DFT results

Compound	Space group	Functional	Result	observed
triclinic NbKrIBr<sub>4</sub>	P-1	r2SCAN+rVV10	shear modulus 5 GPa; Young's modulus 13 GPa	-
trigonal RhSCl	P3m1	HSE	band gap by HSE06 2.40 eV	-
tetragonal HgTl<sub>2</sub>F<sub>4</sub>	I4/mmm	r2SCAN+rVV10	volume 20 Å³/atom	-
IrSb3	Im-3	r²SCAN	volume 25 Å³/atom	volume = 24.73 Å³/atom (diffraction)
tetragonal CdAu<sub>2</sub>Gd<sub>2</sub>	P4/mbm	r²SCAN	formation energy -0.8 eV/atom	-
monoclinic TcO<sub>5</sub>S	C2/c	r²SCAN	largest atomic moment 1.59 μB; magnetisation 0.40 T	-
cubic Be<sub>4</sub>CoSi	F-43m	r²SCAN	density 4.08 g/cm³; energy above competing phases 23 meV/atom; cohesive energy 4.25 eV/atom; states at Fermi level 0.27 per eV per atom	-
trigonal sodium hexachlorotantalate	P-31c	r2SCAN+rVV10	volume 26 Å³/atom	NaTaCl6 (P21/c): volume = 26.33 Å³/atom (diffraction)